Simulation summary

rock-salt lithium iodide, (110) surface plane, thickness t = 10.5 Å by DFT-LDA -> electron affinity χ 2.42 eV [experiment: LiI (Fm-3m): electron affinity = 1.4 eV]
B1 lithium fluoride, (110) surface plane, thickness t = 7.2 Å by DFT (PBE) -> ionization energy 7.14 eV [experiment: LiF (Fm-3m): ionisation energy = 12 eV (approximate value, top of F 2p valence band)]
NaLiGa2Te4 (I-4) by r2SCAN meta-GGA -> maximum zone-centre vibrational frequency of the computational cell 254.0 cm-1
trigonal Al6As3NP2 (P31m) by SCAN -> V/N 19.3 Å^3/atom
orthorhombic AlAs2Ga2Sb (Imm2), (100) surface plane, thickness t = 8.3 Å by DFT (PBEsol) -> ionization energy 4.81 eV
Zn2SnGeN4 (Pc) by HSEsol -> calculated widest band gap in the vicinity of the Fermi level 1.931 eV, calculated energy gap between occupied and unoccupied states 1.931 eV
monoclinic AgAl2Cu (Cm) by PET-OMAD-S (machine-learned potential) -> isotropic shear modulus μ (Hill approximation) 37.10 GPa, E_Hill 99.49 GPa, Poisson's ratio (Voigt–Reuss–Hill average) 0.341, v_L (polycrystal) 4.912 km s⁻¹, polycrystalline transverse sound velocity 2.414 km s⁻¹, θ_D^el 329.5 K
monoclinic ordered TiGe0.5Si0.5O4 (C2), neutral oxygen vacancy defect (site 1 of 4), 24-site supercell by DFT (PBEsol) -> calculated widest band gap in the vicinity of the Fermi level 3.285 eV, calculated energy gap between occupied and unoccupied states 3.285 eV
orthorhombic ordered Sc0.6In0.4N (Immm), (010) surface plane, thickness t = 4.5 Å by rev-vdW-DF2 -> ionization energy 4.21 eV
hexagonal InP3Sb2 (P-6m2) by PET-MAD-S 1.6 (machine-learned potential) -> ΔE_f 0.25 eV atom⁻¹
rhombohedral AlCNb2 (R-3m) by DFT (PBEsol) -> density of electronic states g(E) within roughly 0.4 eV on either side of the Fermi level 0.553 states/eV per atom
hexagonal AlSc3 (P63/mmc), (0001) surface plane, thickness t = 9.9 Å by DFT-LDA -> work function Φ 3.88 eV
tetragonal tungsten disilicide (I4/mmm), germanium on the silicon site, substitution level 1/18 by DFT (PBE) -> unit cell dimension a 3.235 angstrom, c-axis lattice parameter 7.884 angstrom, average distance from the dopant site to its 10 nearest neighbors 2.659 angstrom, per-atom volume change ΔV/V_0 0.699 %
orthorhombic B4Co4Fe3Mn (Amm2) by PET-OMat-S (machine-learned potential) -> polycrystalline transverse sound velocity 4.005 km s⁻¹, θ_D^el 640.6 K
CuAu-I Al0.5Ga0.5As, neutral arsenic vacancy defect, 32-site supercell by DFT (PBE) (remark: doubtful) -> M_tot per cell 0.319 μB, largest on-site spin moment 0.030 μB
monoclinic MgS3Zn2 (Cm), (010) surface plane, thickness t = 17.2 Å by SCAN -> ionization energy 6.21 eV
o-hafnium oxide (Pca21), (100) surface plane, thickness t = 7.8 Å by DFT (PBE) -> calculated lowest direct band-gap energy E_dir 4.206 eV [experiment: bulk HfO2 (monoclinic, P21/c): smallest direct gap = 5.61 eV (powder, 300 K, diffuse reflectance)]
monoclinic zirconium silicate (ZrSiO4) (P2) by DFT (PBEsol) -> maximum zone-centre vibrational frequency of the computational cell 1064 cm-1
calcium carbide-II (C2/c), (010) surface plane, thickness t = 6.1 Å by PET-OMat-S (machine-learned potential) -> surface energy σ 0.89 J m⁻²
wurtzite cadmium selenide (P63mc), (10-10) surface plane, thickness t = 18.6 Å by HSE06@PBE -> ionization energy 6.20 eV [experiment: CdSe (P63mc): ionisation energy = 6.65 eV]
orthorhombic Si4TaTi3 (Pmmm) by revTPSS -> density of electronic states g(E) within roughly 0.4 eV on either side of the Fermi level 0.571 states/eV per atom
nickel monoaluminide (NiAl), film with its surfaces parallel to the (11-20) planes, roughly 8 Å in thickness, a {110} face of the cubic parent, outermost aluminum substituted with gallium by rev-vdW-DF2 -> work function Φ 4.67 eV
tetragonal MoNW (I-4m2), (100) surface plane, thickness t = 6.3 Å by r2SCAN meta-GGA -> density of electronic states g(E) within roughly 0.2 eV on either side of the Fermi level 0.506 states/eV per atom
zinc-blende Si0.5Ge0.5 by DFT (PBEsol) -> bulk modulus 81 GPa